compound, space group, case, theory, result, observed
C7H6As2, P21, -, MS0, calculated smallest direct gap 2.096 eV, -
monoclinic zirconium oxide, -, [010]–[100] shear strain: +1.5%, DFT-LDA, calculated smallest direct gap 3.648 eV, "unstrained ZrO2 (monoclinic, P21/c): smallest direct gap = 5.3 eV (electron energy loss spectroscopy)"
C4H4Br2, P-1, using the C4H4I2 cell parameters, evGW0@r2SCAN, calculated smallest direct gap 6.259 eV, -
WZnCd2O6, P21/c, [001]–[010] shear strain: +1.5%, HSE06 hybrid DFT, calculated smallest direct gap 3.988 eV; energy relative to the unstrained cell 0.503 meV/atom; shear stress 0.920 GPa, -